YAl2Si2 in #164; r2SCAN; V/N 20 A^3/atom [lab value: volume 20.06 Å³/atom (diffraction)]
Mg3Ni2Sn in #227; r2SCAN+rVV10; V/N 17 A^3/atom
Sr3Cd3Si4O14 in #1; r2SCAN; V/N 15 A^3/atom
monoclinic TaS3 in P21/m; r2SCAN+rVV10; V/N 19 A^3/atom [lab value: volume 18.56 Å³/atom (diffraction)]
IrPd21Ge8Te6 in Cm; r2SCAN; V/N 18 A^3/atom
LiLuMgN2 in #156; r2SCAN; V/N 11 A^3/atom
Ta8W7Au6 in #12; r2SCAN; V/N 17 A^3/atom
LiGaZrSn2Ta2O13 in #20; HSE06; V/N 11 A^3/atom
Ni20Ga3B6 in Fm-3m; r2SCAN; V/N 10 A^3/atom
AgAl16O24 in C2/m; r2SCAN; V/N 11 A^3/atom
HgScIO6 in #163; r2SCAN+D4; V/N 13 A^3/atom
WFeGe in F-43m; r2SCAN+rVV10; V/N 14 A^3/atom